## Nb4CoP (P4/mcc, No. 124)
r2SCAN results
atomic volume: 15.6 Å³ per atom
experiment: volume = 15.58 Å³/atom (diffraction)

## CuZnGe2O6 (C2/c, No. 15)
r²SCAN+U results
E_above_hull: 39 meV/atom
calculated density: 5.53 g/cm³

## AgPb(BF4)F2 (P1, No. 1)
r²SCAN+rVV10 shifted to the HSE06 gap results
principal refractive index at 589 nm (axis nearly normal to the ab plane): 1.59
principal refractive index at 589 nm (5° from a): 1.61
refractive index n at 9° from [010] (λ = 589 nm): 1.62

## Zr2MoAu (P4/mmm, No. 123)
r2SCAN results
nearest-neighbour bond length d(Zr–Mo): 2.87 Å
nearest-neighbour bond length d(Zr–Au): 2.98 Å